Simulation summary

r²SCAN run on CaCuO2 (P4/mmm, #123), +1% (100) biaxial strain finished: atomic volume = 11.8 Å3/atom
SevenNet-l3i5 (machine-learned potential) run on V5Pt (Cmmm, #65) finished: atomic volume = 13.9 Å3/atom
GGA-PBEsol run on Na2LiRhCl6 (R3, #146) finished: atomic volume = 23.6 Å3/atom
HISS run on Ca2Pt3Si (R-3m, #166) finished: atomic volume = 17.8 Å3/atom
vdW-DF2 run on BeCuAgGeTe4 (I-4, #82) finished: atomic volume = 30.8 Å3/atom
PET-OMAD-S (machine-learned potential) run on ordered In0.5Ga0.5N (P3m1, #156), under an applied pressure of 6 GPa finished: atomic volume = 12.9 Å3/atom
PET-OMat-S+D3(BJ) (machine-learned potential) run on ZrSSe (P3m1), at 3 GPa finished: atomic volume = 21.6 Å3/atom
vdW-DF3-opt1 run on ordered Ba0.5Ca0.5As (P-6m2, #187) finished: atomic volume = 30.6 Å3/atom
PET-OMat-S (machine-learned potential) run on Ag5Cu3 (P4/mmm, #123), +1.5% uniaxial deformation along [110] finished: atomic volume = 15.6 Å3/atom
SOGGA11 run on Mn2PtNi9 (P-3m1, #164) finished: atomic volume = 12.5 Å3/atom
PBEsol+D3 run on ordered CdS0.8Se0.2 (R3m, #160) finished: atomic volume = 24.9 Å3/atom
vdW-DF2 run on In4Al2P3Sb3 (P3m1, #156) finished: atomic volume = 31.5 Å3/atom
LDA run on Ti3GaAl2 (Cmmm, #65) finished: atomic volume = 15.1 Å3/atom
rev-vdW-DF2 run on Zr4PdAg (Cmmm, #65) finished: atomic volume = 20.6 Å3/atom
r²SCAN run on FeIr3 (Fmmm, #69) (remark: doubtful) finished: atomic volume = 13.8 Å3/atom
MACE-MPA-0 (machine-learned potential) run on Cu10InSn (C2/m, #12) finished: atomic volume = 13.6 Å3/atom
GGA-PBEsol run on LiIO3 (lithium iodate) (P63, #173), +1.6% (0001) biaxial strain finished: atomic volume = 13.1 Å3/atom [experiment: unstrained LiIO3 (P63): volume = 13.44 Å³/atom (diffraction)]
OFR2 run on Al3B2P3As2 (R3m, #160), +1.5% (0001) biaxial strain finished: atomic volume = 18.2 Å3/atom
PBEsol+D3 run on Cu4Si2S4TeSe (Cm, #8) finished: atomic volume = 18.7 Å3/atom
mBEEF run on Ag3Tl2BiO6 (C2/m, #12) finished: atomic volume = 17.2 Å3/atom
HSE06+D3(BJ) run on Hf3N2 (C2/m, #12) finished: atomic volume = 13.5 Å3/atom
HISS run on B1 yttrium(III) nitride, +1% (001) biaxial strain finished: atomic volume = 14.7 Å3/atom [experiment: unstrained YN (Fm-3m): volume = 14.65 Å³/atom (diffraction)]
HSEsol run on Ti6FeRuRh4 (I4/mmm, #139) finished: atomic volume = 14.0 Å3/atom
BEEF-vdW run on Mg2NiAg (Fm-3m) finished: atomic volume = 16.7 Å3/atom